Simulation summary

PtNi3 [R-3m], applied [1-100]–[0001] shear of +1.5%
functional: GGA-PBEsol
density of states within about 0.2 eV of the Fermi level: 1.588 states/eV per atom
mean Fermi velocity: 2.692 10⁵ m/s
spin polarisation near the Fermi level: -76.69 %
largest spin moment on one atom: 0.738 μB
energy relative to the unstrained cell: 0.821 meV/atom
shear stress: 1.473 GPa

chalcopyrite-type CuPN2, +2.25% uniaxial deformation along [110], cell otherwise fixed
functional: r²SCAN
energy relative to the unstrained cell: 4.673 meV/atom
uniaxial stress, positive in tension: 7.343 GPa

trigonal Se, +4.5% equibiaxial strain in (0001)
functional: rev-vdW-DF2
calculated band gap: 0.80 eV
observed: unstrained Se (grey (trigonal), P3121): band gap = 1.8 eV

CdPb3S2Se2 [Pmm2], cell parameters taken from MgPb3S2Se2
functional: HISS
calculated band gap: 0.54 eV

KN3 [R-3m]
functional: PET-OMat-S+D3(BJ) (machine-learned potential)
remark: without LO-TO splitting
top optical phonon: 2179 cm⁻¹
observed: KN3 (I4/mcm): highest zone-centre phonon = 2002 cm⁻¹ (infrared)

Sn4MgS5 [R-3m]
functional: GGA-PBEsol
lowest optical phonon at the zone centre (negative if imaginary): 41.09 cm⁻¹

Ga4In2PSb5 [P3m1], +1.2% equibiaxial strain in (11-20)
functional: r²SCAN
volume: 29.9 Å³ per atom

CdZn3Se2Te2 [R3m], +1.5% uniaxial strain along [11-20]
functional: HSE
volume: 27.7 Å³ per atom

CuZn2AlS4 [I-4]
functional: r2SCAN+D4
lowest optical phonon at the zone centre (negative if imaginary): 90.84 cm⁻¹
mean electronic relative permittivity: 5.727
long-wavelength refractive index (mean over directions): 2.393

Mn3Cu [Pm-3m], cell parameters taken from Mn3Pt
functional: optB88-vdW
calculated band gap: 0.00 eV

V3Ta2NbC6 [P4mm]
functional: r²SCAN
calculated band gap: 0.00 eV

ZnInAlTe4 [I-4]
functional: r²SCAN
volume: 32.9 Å³ per atom